- ZrRa$_2$O$_4$ [I4/mmm, #139], (100) surface, 10.5 Å thick film: HISS electron affinity 1.02 eV
- scheelite-type sodium rhenate(VII), (001) surface, 8.7 Å thick film: SCAN (remark: doubtful: it includes the strain energy of another functional's geometry) surface energy σ 0.26 J m-2
- Pd$_5$Ba$_2$B$_4$ [C2/m, #12], chlorine at the boron position (ClB) (9-fold site), 1-in-12 replacement: r2SCAN meta-GGA lattice constant a 10.42 angstrom, cell length b 5.610 angstrom, cell parameter along the c axis 7.810 angstrom, mean dopant-site bond length (CN = 2) 2.375 angstrom, ΔV/V (per-atom volumes) 2.535 %
- AlIrBaO$_6$ [P312, #149], (11$\bar{2}$0) surface, 5.1 Å thick film: r2SCAN meta-GGA surface energy σ 0.62 J m-2
- PbMg$_2$S$_3$ [P$\bar{3}$m1, #164], (11$\bar{2}$0) surface, 5.7 Å thick film: HSE06 hybrid DFT electron affinity 3.94 eV
- Zr$_5$C$_4$N [Immm, #71]: r2SCAN+SOC density of states within about 0.2 eV of the Fermi energy 0.156 states/eV per atom
- Cu$_2$Ag [P$\bar{3}$m1, #164]: DFT (PBEsol) density of states within about 0.4 eV of the Fermi energy 0.294 states/eV per atom
- bismuth orthosilicate [I$\bar{4}$3d, #220], scandium at the bismuth position (ScBi), 1-in-8 replacement: HSE06 hybrid DFT calculated largest spacing between adjacent energy levels near the Fermi level 5.289 eV, calculated energy separation between the highest filled and lowest empty states 5.289 eV [measured: undoped Bi4Si3O12 (I-43d): optical gap 4.35 eV (single crystal, transmission cut-off wavelength)]
- KSrBrI2 [Cmcm], S substituting for Br, 16.7% S: HISS (remark: doubtful: the step to a band edge, which was taken from another method's bands, may not hold here) calculated largest spacing between adjacent energy levels near the Fermi level 2.494 eV
- Cu$_3$Ni$_2$Pt [R$\bar{3}$m, #166], (0001) surface, 12.5 Å thick film: r2SCAN+rVV10 electron work function 5.11 eV
- Ti2Ni9Zn [P4/mmm], neutral Ti vacancy, 48-atom cell, from the pure elements: r2SCAN meta-GGA (remark: doubtful: it includes the strain energy of another functional's geometry) defect formation enthalpy ΔH$_f$ 3.50 eV
- AlIn$_3$As$_4$ [P3m1, #156], (11$\bar{2}$0) surface, 4.2 Å thick film: DFT (PBEsol) ionisation energy 5.46 eV
- MnSc$_2$MgO$_6$ [R$\bar{3}$, #148], (11$\bar{2}$0) surface, 10.5 Å thick film: r2SCAN meta-GGA ionisation energy 5.97 eV
- ilmenite-type zinc tin trioxide, sodium at the zinc position (NaZn), 1-in-8 replacement: DFT (PBEsol) total spin moment per cell 1 μB, maximum site-projected spin moment 0.044 μB
- Rh$_3$W [Pmmn, #59]: PET-OMat-S (machine-learned potential) formation enthalpy -0.27 eV/atom
- 3R β-CuCNS: SCAN0 calculated largest spacing between adjacent energy levels near the Fermi level 4.359 eV, calculated energy separation between the highest filled and lowest empty states 4.359 eV [measured: optical gap 3.6 eV (β, p-type, absorption edge at 345 nm, diffuse reflectance)]
- AlAg$_4$Mg$_3$ [I4/mmm, #139], cadmium at the magnesium position (CdMg) (14-fold site), 1-in-15 replacement: HSE06 hybrid DFT density of states within about 0.4 eV of the Fermi energy 0.208 states/eV per atom
- AuTi$_3$H$_3$ [Pm$\bar{3}$n, #223], antimony at the gold position (SbAu), 1-in-4 replacement: DFT (PBEsol) energy of substitution -0.01 eV
- Ti2InN [P63/mmc], (10-10) surface, 10.6 Å film: HSE06 hybrid DFT density of states within about 0.2 eV of the Fermi energy 0.580 states/eV per atom
- V$_2$TiHfGe$_2$ [I4mm, #107], magnesium at the titanium position (Mg$_{\mathrm{Ti}}$), 1-in-5 replacement: DFT (PBEsol) density of states within about 0.4 eV of the Fermi energy 0.620 states/eV per atom
- In$_3$Al$_3$PAs$_5$ [P1, #1]: HSE06 hybrid DFT formation enthalpy -0.49 eV/atom
- CoSrGe$_2$ [R$\bar{3}$m, #166], (11$\bar{2}$0) surface, 6.0 Å thick film: DFT (PBEsol) (remark: doubtful) net magnetization 0.09 Bohr magnetons per atom
- Al$_3$InP$_4$ [R3m, #160]: HSE06 hybrid DFT calculated largest spacing between adjacent energy levels near the Fermi level 1.849 eV, calculated energy separation between the highest filled and lowest empty states 1.849 eV
- La$_2$MgGe$_2$ [P4/mbm, #127]: MS2 density of states within about 0.4 eV of the Fermi energy 0.376 states/eV per atom